| crystal | space group | case | measured | method | remark | result |
|---|---|---|---|---|---|---|
| NaLiS | P4/nmm | - | - | DFT-PBE | - | volume per atom 17.8 Å^3/atom |
| MnTiCl5 | C2/m | - | - | r2SCAN+U | - | volume per atom 25.2 Å^3/atom |
| K₂OsCOBr₅ | Pnma | - | - | r2SCAN+rVV10 | - | calculated minimum direct energy gap 0.98 eV |
| ordered MnBr₀.₅Cl₁.₅ | P2₁ | - | - | r2SCAN+U | - | largest local moment 4.49 μ_B; net magnetization 0.00 T; energy of the lowest non-ferromagnetic order relative to the ferromagnetic state -27 meV per magnetic atom |
| Zr2TiAl4Si3 | Amm2 | - | - | DFT-PBE | - | volume per atom 16.6 Å^3/atom |
| ordered Cs₀.₅Rb₀.₅Au | P6̄2m | - | - | DFT-PBE | - | volume per atom 45.9 Å^3/atom |
| ThRhGe | I4₁md | - | - | anisotropic Eliashberg theory in PBEsol | - | T_c (aniso. Eliashberg) 8.6 K |
| LiCr₂F₆ | P321 | - | - | r2SCAN+U | - | density ρ 3.65 g/cm3; formation energy with respect to competing phases 11 meV per atom |
| DyMg₇ | P4/mmm | without spin polarization | - | DFT-PBE | - | density ρ 2.89 g/cm3; density of states at the Fermi energy 0.49 per eV per atom |
| ZnGe₃As₂ | I4̄m2 | - | - | hybrid DFT (HSE06) | - | calculated VBM–CBM gap 0.00 eV |
| LiNiFe₂O₄ | I4̄m2 | - | - | DFT (r2SCAN) | - | E_form -1.56 eV per atom |
| GdRu₆SnB₂ | P4/mmm | - | - | DFT-PBE | - | volume per atom 14.6 Å^3/atom |
| CaTa₂O₆ (calcium metatantalate) | P3̄1m | - | - | DFT-PBE | - | density ρ 6.72 g/cm3; formation energy with respect to competing phases 26 meV per atom; cohesion energy 7.09 eV per atom |
| Ba₂PdO₃ | Immm | - | volume 17.39 Å³/atom (diffraction) | DFT-PBE | - | volume per atom 17.8 Å^3/atom |
| NaMn2O4 | P2/m | - | - | r2SCAN+U | the magnetic order is undecided | largest local moment 3.37 μ_B; net magnetization 0.95 T; energy of the lowest non-ferromagnetic order relative to the ferromagnetic state 0.0 meV per magnetic atom |
| Gd₂MgSeS₃ | R3̄m | - | - | DFT (r2SCAN) | - | volume per atom 26.1 Å^3/atom |